DFT results

| crystal | space group | case | functional | volume [Å³/atom] | experiment |
|---|---|---|---|---|---|
| Sr4CdHgAs4 | Cm | -1% biaxial strain parallel to (001) | r2SCAN meta-GGA | 28.7 | - |
| B1 rubidium chloride | - | - | r2SCAN meta-GGA | 36.2 | volume = 35.63 Å³/atom (diffraction) |
| CdMg2Te3 | Imm2 | - | SevenNet-0 (machine-learned potential) | 35.0 | - |
| CdCuGe2P4 | I-4 | - | r2SCAN meta-GGA | 20.5 | - |
| TaAl2 | P4/nmm | - | r2SCAN+SOC | 17.5 | - |
| YMoN3 | Pmc2_1 | - | r2SCAN+SOC | 13.0 | - |
| InAlTe2 | I4/mcm | - | DFT (PBEsol) | 28.9 | - |
| Zr2Ge | I4/mcm | - | rev-vdW-DF2 | 20.2 | - |